Computed values

Compound; Space group; System; experiment; Theory; Remark; Cell volume per atom [A^3/atom]
Bi1 Cd1 Cl1 S2; #62; (100)-plane biaxial strain: -2%; unstrained Bi1 Cd1 Cl1 S2 (Pnma): volume = 23.76 Å³/atom (293 K, diffraction); DFT (PBEsol); -; 22.9
O6 Sb1 Sn2 V1; #25; -; -; PET-OMat-S (machine-learned potential); -; 15.3
Co6 Nb1 Ta1; #187; -0.75% uniaxial deformation along [11-20]; -; DFT (PBE); -; 11.9
Mo1 Pt1 Si1; #216; -; -; MACE-MPA-0 (machine-learned potential); -; 16.9
α-Al2O3; #167; (0001)-plane biaxial strain: -1.2%; unstrained Al2O3 (R-3c): volume = 8.49 Å³/atom (diffraction); optB88-vdW; -; 8.7
Bi3 Ge4 Sc1 Te10; #6; (001)-plane biaxial strain: +1.5%; -; PET-OMAD-S (machine-learned potential); -; 31.3
In2 N5 Sc2 Y1; #71; (100)-plane biaxial strain: +2%; -; MACE-MPA-0 (machine-learned potential); -; 13.2
Hf3TiCN3; P4mm; -1% biaxial strain in the (110) plane; -; MACE-MPA-0 (machine-learned potential); -; 11.2
Lu1 O8 Sc1 Ta2; #3; -; -; DFT (PBE); -; 12.3
I1 K1 Mg1 Ni1 O6; #149; (0001)-plane biaxial strain: +1.2%; -; DFT (PBEsol); -; 15.3
Ga1 In2 N6 Sc3; #156; -; -; PET-OMAD-S (machine-learned potential); -; 11.3
N1 S1 Ta1; #12; -; -; SevenNet-l3i5 (machine-learned potential); doubtful: it relaxed to a cell whose proportions differ from the given one's by over 8%; 20.1